Simulation summary

AlSb (F-43m) | PET-MAD-S 1.6 (machine-learned potential) | Vickers hardness (empirical model): 3.969 GPa | longitudinal wave speed cL in a polycrystal: 4.536 km s⁻¹ | speed of sound (shear waves, polycrystal): 2.509 km s⁻¹ | Debye temperature from elastic constants: 269.1 K; vs observed: Knoop hardness = 4 GPa, longitudinal speed of sound = 4.91 km/s, transverse speed of sound = 2.84 km/s, Debye temperature = 292 K (zincblende, 300 K)
zinc-blende AlAs | SevenNet-0 (machine-learned potential) | Vickers hardness (empirical model): 5.289 GPa | longitudinal wave speed cL in a polycrystal: 5.668 km s⁻¹ | speed of sound (shear waves, polycrystal): 3.119 km s⁻¹ | Debye temperature from elastic constants: 361.4 K; vs observed: Knoop hardness = 490 kgf/mm², longitudinal speed of sound = 5.7 km/s (approximate, derived from GaAs/AlAs superlattice line frequencies with elastic model, along growth axis, Raman folded acoustic phonons), Debye temperature = 417 K (cubic, 300 K)